Computed values

At the HISS level, CoPdNi4 in P3m1 (+2.4% uniaxial strain along [11-20]) (remark: doubtful: the cell isn't fully relaxed) shows a volume of 13 A^3/atom.

At the MACE-MPA-0 (machine-learned potential) level, HfTi2O6 in Cm shows a volume of 12 A^3/atom.

At the r2SCAN level, Sn2CuIn in P4/mmm shows a volume of 23 A^3/atom.

According to r2SCAN, PtIr2Si4 in R-3m (at 3 GPa) has a volume of 15 A^3/atom.

According to PBEsol, In2Al2NP3 in Amm2 ((001) in-plane biaxial strain of -3%) has a volume of 19 A^3/atom.

According to LC-ωPBE, Y2C3N6 in C2/m ((001) in-plane biaxial strain of -2.4%) has a volume of 12 A^3/atom.

According to PET-MAD-S 1.6 (machine-learned potential), KLiGeF6 in P312 has a volume of 14 A^3/atom.

According to OFR2, Pt3Zn in I4/mmm has a volume of 15 A^3/atom. In experiments on Pt3Zn (Pm-3m), the volume is 14.75 Å³/atom (diffraction).

According to MACE-MPA-0 (machine-learned potential), Cu2GaAlS4 in I-42m has a volume of 19 A^3/atom.

At the vdW-DF2 level, VPtAl2 in P4/mmm shows a volume of 15 A^3/atom.

According to rSCAN, Pd2Si in P-62m has a volume of 14 A^3/atom. In the lab, it shows a volume of 13.94 Å³/atom (diffraction).

At the r2SCAN level, RbBaF3 in R3c shows a volume of 23 A^3/atom.

At the r2SCAN+SOC level, Sc4SnB2Se in P-6m2 shows a volume of 19 A^3/atom.

At the rVV10 level, MgCdAt4 in I41/a shows a volume of 44 A^3/atom.

According to PBEsol, NaIO3 (sodium iodate) in Pmn2_1 has a volume of 17 A^3/atom. In the lab, NaIO3 (Pna21) shows a volume of 14.94 Å³/atom (diffraction).

At the r2SCAN+D3(BJ) level, NS2O in P-1 shows a volume of 18 A^3/atom.

At the HSE06 level, W2Ni4Al3Ge3 in I4/mmm shows a volume of 13 A^3/atom.

At the r2SCAN level, Sr2Ag6Al3Ga in P-6m2 shows a volume of 21 A^3/atom.

At the HSE06 level, Cs2MoOBr5 in I4mm shows a volume of 36 A^3/atom.

According to HSE06, CsLiPtF6 in P312 has a volume of 18 A^3/atom.

At the CHGNet 0.3.0 (machine-learned potential) level, Mg2ScSn in P4/mmm ((001) in-plane biaxial strain of -1.2%) shows a volume of 22 A^3/atom.

At the GFN1-xTB (tight binding) level, GeSi2 in Imma (-3% biaxial strain in the (001) plane) shows a volume of 22 A^3/atom.

At the PBEsol level, Ga3P2As in P3m1 (-0.75% biaxial strain in the (0001) plane) shows a volume of 21 A^3/atom.

At the PBEsol level, Co5PtNi2 in I4/mmm shows a volume of 11 A^3/atom.

At the PET-OMat-S+D3(BJ) (machine-learned potential) level, Li3SbSe3S in Cm shows a volume of 23 A^3/atom.

At the HSE06 level, SrVNO2 in P4mm shows a volume of 13 A^3/atom.

According to LDA, Ca2SSe in P-4m2 has a volume of 31 A^3/atom.

According to PET-OMAD-S+D3(BJ) (machine-learned potential), KBiS2 (potassium bismuth sulfide) in P-3m1 has a volume of 26 A^3/atom. As measured, KBiS2 (R-3m) has a volume of 27.18 Å³/atom (293 K, diffraction).

According to MS-PBEl, Ge2Sn2S3Se in R3m has a volume of 24 A^3/atom.

At the MACE-MPA-0 (machine-learned potential) level, thortveitite-type indium germanate shows a volume of 13 A^3/atom. Measurements on In2Ge2O7 (C2/m) find a volume of 12.73 Å³/atom (300 K, diffraction).

According to r2SCAN, CdGa2S4 in P-42m has a volume of 23 A^3/atom. When CdGa2S4 (I-4) is measured, the volume is 22.37 Å³/atom (diffraction).

At the r2SCAN-L level, Al3NPAs in Imm2 (at 2.5 GPa) shows a volume of 17 A^3/atom.